Computed values

| Compound | Space group | System | Method | Remark | Result | expt. |
|---|---|---|---|---|---|---|
| Sn2PbSi5 | Cmm2 | - | LDA | - | formation energy 0.19 eV per atom | - |
| PbZrTi2O7 | P21/m | - | r²SCAN | doubtful: two programs disagree under PBEsol | formation energy -3.10 eV per atom | - |
| FeCoSi | Pnma | - | GGA-PBEsol | - | lattice constant a 4.800 Å; lattice constant b 3.718 Å; lattice constant c 7.034 Å; density 7.559 g/cm³; mean distance to the nearest neighbour 2.308 Å; shortest distance from Co to its first shell of neighbours 2.283 Å | a = 4.942, b = 3.776, c = 7.172 Å (powder, Guinier X-ray diffraction, on the paper's own axes) |
| CrCo2Sn | Fm-3m | on the lattice of CrRh2Sn | optB86b-vdW | - | theoretical band gap 0.00 eV | - |
| W2CrTe4Se2 | P3m1 | no spin | rev-vdW-DF2 | doubtful: the cells may differ in a second way, such as a distortion that only some of them made, so their differences needn't come from the stated change | energy relative to the ferromagnetic start -49.92 meV per Cr atom | - |
| RhAl2Cu2 | P4/m | - | LDA (VWN) | - | density of states within about 0.2 eV of the Fermi level 0.401 states/eV per atom | - |
| Fe6SiGe | P4/mmm | no spin | GGA-PBEsol | - | density 8.652 g/cm³; mean distance to the nearest neighbour 2.433 Å | - |
| α-strontium metasilicate | - | +2.4% uniaxial strain along [010], other dimensions held | PET-OMat-S (machine-learned potential) | - | energy relative to the unstrained cell 2.731 meV/atom; uniaxial stress, positive in tension 2.313 GPa | - |
| AuCl3 | P21/c | +1.5% biaxial strain in the (001) plane | r2SCAN+D3(BJ) | doubtful: two programs disagree under rev-vdW-DF2 | lattice constant b 11.10 Å | AuCl3 (P21/c): a = 6.57, b = 11.04, c = 6.44 Å (X-ray cell quoted from Acta Cryst. 11, on the paper's own axes) |
| MgAg2TeSe4 | P2/m | - | GGA-PBEsol | - | density of states within about 0.4 eV of the Fermi level 0.334 states/eV per atom; energy relative to the Imma order with 46% unlike pairs -0.266 meV/atom | - |
| C10H6F6N2O2 | P-1 | at 6 GPa | HSE06+D3(BJ) | doubtful: the cell isn't fully relaxed | volume 8.2 Å³ per atom | C10H6F6N2O2 (P-1) at ambient pressure: volume 10.64 Å³/atom (294 K, diffraction) |
| ZrIrSi | Pnma | - | r²SCAN | - | bulk modulus 215 GPa | - |
| CaMgFeGa2 | P4/mmm | - | GGA-PBEsol | not the ground state; doubtful | density 4.384 g/cm³; mean distance to the nearest neighbour 2.488 Å; lattice constant a 4.567 Å; lattice constant c 4.716 Å; mean distance from the Fe site to its 6 nearest neighbours 2.308 Å | - |
| Ti2N2S | Cmc21 | +2% uniaxial strain along [001] | GGA-PBEsol | - | static dielectric constant 15.0 | - |
| C6H12S2 | P-1 | - | r2SCAN+D3(BJ) | - | theoretical band gap 2.46 eV | - |
| CaBiSeS | R3m | - | RPA@r2SCAN | - | formation energy -1.05 eV per atom | - |
| Ru3PtNi2 | Pmma | on the lattice of Fe3PtNi2 | HSE | - | density of states within about 0.4 eV of the Fermi level 0.820 states/eV per atom | - |
| W3Ta2NbAl2 | Pm | - | PET-OMat-S (machine-learned potential) | - | lowest optical phonon at the zone centre (negative if imaginary) 79.70 cm⁻¹ | - |
| TiPtS2Se2 | P-3m1 | - | r2SCAN+D3(BJ) | - | density of states within about 0.4 eV of the Fermi level 0.247 states/eV per atom | - |
| Ba3Ga2Ge2 | Immm | -1.2% biaxial strain in the (001) plane | GGA-PBEsol | - | density of states within about 0.2 eV of the Fermi level 0.487 states/eV per atom; energy relative to the unstrained cell 2.209 meV/atom; mean in-plane stress, positive in tension -0.939 GPa | - |
| C4H12CuN2O4 | P21/c | at 1 GPa | r²SCAN | - | hole mass (harmonic mean over directions) 4.768 m_e; largest spin moment on one atom 0.621 μB | - |
| CaOF | C2/m | - | HSEsol+SOC | doubtful | hole mass (harmonic mean over directions) 6.795 m_e | - |
| Mg3Lu4Al | P4/mmm | - | r²SCAN | - | volume 24.5 Å³ per atom | - |
| C22H14N2O2S | C2/c | - | r2SCAN+D4 | doubtful | hole mass (harmonic mean over directions) 7.458 m_e | - |